Calculated properties

rhombohedral Pb$_2$Ge$_3$Se$_5$ in R$\bar{3}$m | PET-MAD-S 1.6 (machine-learned potential) | atomic volume: 25 A^3/atom
monoclinic C$_6$H$_4$N$_2$O in P2$_1$/c | r2SCAN+D4 | atomic volume: 10 A^3/atom [measured: volume = 10.66 Å³/atom (295 K, diffraction)]
rhombohedral FePd$_5$ in R32 | r2SCAN | atomic volume: 15 A^3/atom
Hf3ZrPd4Ge4 in Cm, +0.5% uniaxial strain along [100] | PET-OMat-S (machine-learned potential) | atomic volume: 18 A^3/atom
monoclinic Ag$_3$Cu$_5$ in P2/m, +3% biaxial strain in the (001) plane | r2SCAN | atomic volume: 14 A^3/atom
orthorhombic MnAl$_6$, -1.6% uniaxial strain along [010] | r2SCAN+rVV10 | atomic volume: 15 A^3/atom
monoclinic Mo$_4$WAl in C2/m, -2% biaxial strain in the (001) plane | EAM (force field) | atomic volume: 16 A^3/atom
trigonal In$_5$Ga$_3$Se$_8$ in P3m1, +1% uniaxial strain along [11-20] | r2SCAN+D3(BJ) | atomic volume: 28 A^3/atom
tetragonal Au$_2$CuAs in P4/mmm | PET-MAD-S 1.6 (machine-learned potential) | atomic volume: 17 A^3/atom
orthorhombic InAl$_2$As$_3$ in Imm2, +1% uniaxial strain along [001] | r2SCAN | atomic volume: 25 A^3/atom
monoclinic CoGe in C2/m | PBEsol | atomic volume: 13 A^3/atom
CoSc2O in R-3m | PET-OMat-S (machine-learned potential) | atomic volume: 14 A^3/atom
hexagonal CuIn$_3$ in P6$_3$/mmc | PET-MAD-S 1.6 (machine-learned potential) | atomic volume: 23 A^3/atom
Rb3K2LiSb2 in R-3m | r2SCAN | atomic volume: 40 A^3/atom
ThSi2-type YSi$_2$, +1.2% biaxial strain in the (001) plane | r2SCAN-L | atomic volume: 19 A^3/atom [measured: unstrained YSi2 (P6/mmm): volume = 17.71 Å³/atom (diffraction)]
trigonal RhCu$_3$Al$_6$ in P3m1 | AM05 | atomic volume: 15 A^3/atom
hexagonal YbPdAs in P$\bar{6}$2m, at 4 GPa | MACE-MPA-0 (machine-learned potential) | atomic volume: 18 A^3/atom
trigonal Ga$_6$NP$_4$As in P3m1 | GFN1-xTB (tight binding) | atomic volume: 21 A^3/atom
tetragonal TiAg$_8$ in I4/mmm | HSE06 (remark: doubtful: the cell isn't fully relaxed) | atomic volume: 18 A^3/atom
GaAlNBi in P3m1 | PBEsol | atomic volume: 19 A^3/atom
hexagonal RhCu$_7$ in P$\bar{6}$m2, at 10 GPa | PBEsol | atomic volume: 12 A^3/atom
rhombohedral PbTiO$_3$ in R$\bar{3}$c | HSE06 | atomic volume: 12 A^3/atom [measured: PbTiO3 (P4mm): volume = 12.67 Å³/atom (158 K, diffraction)]
monoclinic PdCrS$_4$ in P2/m | r2SCAN+rVV10 | atomic volume: 17 A^3/atom
cubic Ir$_7$Zn in Fm$\bar{3}$m | HSE06 | atomic volume: 14 A^3/atom